Simulation summary

Compound; Symmetry; System; Functional; Result; experiment
MgCd2Zn3O6; Cm, monoclinic; (100) in-plane biaxial strain of +1.2%; r²SCAN; "cell length a 12.21 Å; lattice parameter b 3.382 Å; c 8.028 Å; density ρ 5.606 g cm⁻³; mean nearest-neighbor separation 2.014 Å; smallest first-neighbour distance of cadmium 2.180 Å"; -
CsO; Immm, orthorhombic; under an applied pressure of 2 GPa; PBE; "cell length a 4.274 Å; lattice parameter b 6.382 Å; c 7.481 Å; density ρ 4.847 g cm⁻³; mean nearest-neighbor separation 2.223 Å; smallest first-neighbour distance of cesium 2.933 Å"; "CsO (Immm): a = 4.322 Å (experimental cell quoted beside DFT, on the paper's own axes); CsO (Immm) at ambient pressure: density = 4.74 g/cm³ (powder, X-ray density)"
CdZn5O6; Cm, monoclinic; (100) in-plane biaxial strain of +2.4%; PBE; "cell length a 17.00 Å; lattice parameter b 3.403 Å; c 5.506 Å; density ρ 5.580 g cm⁻³; mean nearest-neighbor separation 2.023 Å; smallest first-neighbour distance of cadmium 2.181 Å"; -
Ru2Co2PtAl5; P4mm, tetragonal; [001] axis strained uniaxially by +1.2%; PBE; "cell length a 2.974 Å; c 14.81 Å; density ρ 8.241 g cm⁻³; mean nearest-neighbor separation 2.541 Å; smallest first-neighbour distance of platinum 2.654 Å; maximum distance from Pt to its first-shell neighbors 3.089 Å"; -
alpha-LiAlO2; R-3m; +1% biaxial strain in the (0001) plane; PBEsol; "cell length a 2.831 Å; c 14.15 Å; density ρ 3.342 g cm⁻³; mean nearest-neighbor separation 1.973 Å; smallest first-neighbour distance of lithium 2.115 Å; maximum distance from Li to its first-shell neighbors 2.115 Å"; "unstrained LiAlO2 (α, NaHF2 type, R-3m): a = 2.801, c = 14.214 Å; unstrained LiAlO2 (α, R-3m): density = 3.401 g/cm³"
HgZnSeTe; P3m1; -; PBEsol; "cell length a 4.309 Å; c 7.060 Å; density ρ 6.912 g cm⁻³; mean nearest-neighbor separation 2.546 Å; smallest first-neighbour distance of zinc 2.442 Å; maximum distance from Zn to its first-shell neighbors 2.634 Å"; -
ScInN2; P4/mmm; +1% uniaxial strain along [001]; PBEsol; "cell length a 3.205 Å; c 4.646 Å; density ρ 6.533 g cm⁻³; mean nearest-neighbor separation 2.266 Å; smallest first-neighbour distance of scandium 2.266 Å; maximum distance from Sc to its first-shell neighbors 2.323 Å"; -
ordered Sn0.5Ge0.5; Pmma, orthorhombic; under an applied pressure of 6 GPa; PBEsol; "cell length a 4.157 Å; lattice parameter b 4.195 Å; c 5.965 Å; density ρ 6.108 g cm⁻³; mean nearest-neighbor separation 2.506 Å; d_min(Sn–any atom) 2.566 Å"; -
NbWS2Se2; P-6m2; at 1 GPa; PBE+D3(BJ); "cell length a 3.262 Å; c 12.25 Å; density ρ 7.341 g cm⁻³; mean nearest-neighbor separation 2.495 Å; smallest first-neighbour distance of sulfur 2.430 Å; maximum distance from S to its first-shell neighbors 2.430 Å"; -
SnZnTe2; -; 2D slab; PBEsol; "cell length a 4.243 Å; mean nearest-neighbor separation 2.688 Å; geometric thickness (center to center of the outermost atoms) 5.032 Å; smallest first-neighbour distance of tin 2.723 Å; maximum distance from Sn to its first-shell neighbors 2.922 Å"; -
PtNiSi2; Pmn21; -1.2% biaxial strain in the (010) plane; PBE; "cell length a 3.479 Å; lattice parameter b 5.465 Å; c 5.767 Å; density ρ 9.388 g cm⁻³; mean nearest-neighbor separation 2.356 Å; smallest first-neighbour distance of nickel 2.353 Å"; -
Gd2SiMoO8; I-4, tetragonal; (001) in-plane biaxial strain of -0.75%; PBEsol; "cell length a 5.027 Å; c 11.14 Å; density ρ 6.686 g cm⁻³; mean nearest-neighbor separation 1.823 Å; smallest first-neighbour distance of oxygen 1.669 Å; maximum distance from O to its first-shell neighbors 1.778 Å"; -
ordered Hf0.5Ti0.5S2; P-3m1, trigonal; [0001] axis strained uniaxially by -1.2%; PBE+D3(BJ); "cell length a 3.496 Å; c 11.14 Å; density ρ 4.996 g cm⁻³; mean nearest-neighbor separation 2.476 Å; smallest first-neighbour distance of titanium 2.438 Å; maximum distance from Ti to its first-shell neighbors 2.438 Å"; -
BaPd2SbBi; Pmm2, orthorhombic; -; PBE; "cell length a 4.869 Å; lattice parameter b 4.878 Å; c 10.97 Å; density ρ 8.681 g cm⁻³; mean nearest-neighbor separation 2.927 Å; smallest first-neighbour distance of palladium 2.714 Å"; -
MoReTe4; P-6m2, hexagonal; -; rev-vdW-DF2; "cell length a 3.593 Å; c 13.71 Å; density ρ 8.586 g cm⁻³; mean nearest-neighbor separation 2.718 Å"; -
ordered W0.375Mo0.625N; P3m1, trigonal; under an applied pressure of 6 GPa; r²SCAN; "cell length a 2.834 Å; c 22.87 Å; density ρ 11.93 g cm⁻³; mean nearest-neighbor separation 2.145 Å; smallest first-neighbour distance of tungsten 2.118 Å; maximum distance from W to its first-shell neighbors 2.243 Å"; -
IrNiSi4; R-3m, rhombohedral; under an applied pressure of 2 GPa; PBEsol; "cell length a 3.907 Å; density ρ 7.143 g cm⁻³; mean nearest-neighbor separation 2.357 Å; mean Ir-site bond distance (CN = 8) 2.426 Å"; -
monoclinic Ga2O3; -; [100] axis strained uniaxially by +4.5%; PBEsol; "cell length a 12.83 Å; lattice parameter b 3.012 Å; c 5.735 Å; density ρ 5.781 g cm⁻³; mean nearest-neighbor separation 1.870 Å; smallest first-neighbour distance of gallium 1.842 Å"; "Ga2O3 (monoclinic beta, C2/m): a = 12.219, b = 3.04, c = 5.805 Å (ceramic, powder XRD, on the paper's own axes); unstrained Ga2O3 (β, C2/m): density = 5.863 g/cm³"
Al4HfTiO10; Amm2; -; r²SCAN; "cell length a 9.919 Å; lattice parameter b 3.611 Å; c 9.432 Å; density ρ 4.859 g cm⁻³; mean nearest-neighbor separation 1.863 Å; smallest first-neighbour distance of oxygen 1.801 Å"; -
WS3; P4/nmm, tetragonal; under an applied pressure of 6 GPa; PBE+D3(BJ); "cell length a 6.431 Å; c 4.593 Å; density ρ 4.896 g cm⁻³; mean nearest-neighbor separation 2.239 Å; smallest first-neighbour distance of tungsten 2.190 Å; maximum distance from W to its first-shell neighbors 2.288 Å"; -
Cd2MnZnS4; Cm, monoclinic; -; PBE; "cell length a 13.45 Å; lattice parameter b 4.045 Å; c 7.014 Å; density ρ 4.182 g cm⁻³; mean nearest-neighbor separation 2.424 Å; angle between the a and c axes of the conventional cell 99.91 degrees"; -
Co6CrGe6; P6/mmm, hexagonal; -; PBE; "cell length a 5.029 Å; c 7.699 Å"; -
ordered Sc0.8In0.2N; C2/m, monoclinic; (001) in-plane biaxial strain of +2%; r²SCAN; "cell length a 10.84 Å; lattice parameter b 3.283 Å; c 7.853 Å; density ρ 5.026 g cm⁻³; mean nearest-neighbor separation 2.235 Å; smallest first-neighbour distance of indium 2.295 Å"; -
Sc3In2N5; I4/mmm; +1% biaxial strain in the (001) plane; PBEsol; "cell length a 3.235 Å; c 22.70 Å; density ρ 6.076 g cm⁻³; mean nearest-neighbor separation 2.241 Å; smallest first-neighbour distance of nitrogen 2.176 Å; maximum distance from N to its first-shell neighbors 2.318 Å"; -